{"compound": "ordered Al0.25In0.75P", "space_group": "P-43m, cubic", "method": "HSE06@PBE", "calculated energy gap [eV]": 1.98, "observed": "Al0.25In0.75P (alloy, P63mc): band gap 2.05 eV (nanostructure, 300 K, cathodoluminescence)"}
{"compound": "CdInGaO4", "space_group": "Imma, orthorhombic", "method": "PBE", "enthalpy of formation [eV atom⁻¹]": -1.51}
{"compound": "zincblende Si0.5Ge0.5", "space_group": "F-43m, cubic", "system": "neutral germanium interstitial, 54 atoms per supercell", "method": "HSE06", "remark": "doubtful: the step to a band edge, which was taken from another method's bands, may not hold here", "calculated width of the largest electronic gap close to EF [eV]": 0.587, "calculated electronic gap between occupied and empty levels [eV]": 0.086, "observed": "Si0.5Ge0.5 (alloy, amorphous): optical gap 1.45 eV (film, hydrogenated a-Si,Ge:H, about 50 at.% Ge, glow discharge, Tauc plot)"}
{"compound": "WIrO4", "space_group": "Cmmm, orthorhombic", "method": "MACE-MPA-0 (machine-learned potential)", "remark": "doubtful: it relaxed to a cell whose proportions differ from the given one's by over 8%", "modulus of rigidity (Hill average) [GPa]": 84.31, "isotropic Young's modulus in the Voigt–Reuss–Hill (VRH) scheme [GPa]": 225.8, "Hill-averaged Poisson ratio": 0.339, "polycrystalline longitudinal sound velocity [km/s]": 5.757, "transverse acoustic velocity vT in polycrystalline form [km/s]": 2.843, "Debye temperature from elastic constants [K]": 418.8}
{"compound": "MoSeTe", "space_group": "Pnma, orthorhombic", "system": "two-dimensional (2D) nanosheet, 3-layer", "method": "r2SCAN+D3(BJ)", "EA [eV]": 3.92}
{"compound": "LaYAl2O6", "space_group": "R32, rhombohedral", "system": "substitutional lead impurity at the aluminum site, substitution level 1/8", "method": "r2SCAN", "substitutional energy [eV]": 9.31}
{"compound": "NbMn (010) surface", "space_group": "Cmmm, orthorhombic", "system": "film 6.8 angstroms in thickness", "method": "PBE", "avg. NN distance rNN [Å]": 2.585, "vertical distance between the film's topmost and bottommost nuclei [Å]": 4.771, "shortest interatomic distance d_min [Å]": 2.564}
{"compound": "B2 IrAl", "method": "LDA", "remark": "doubtful", "DOS near EF (about ±0.4 eV) [states/eV per atom]": 0.250}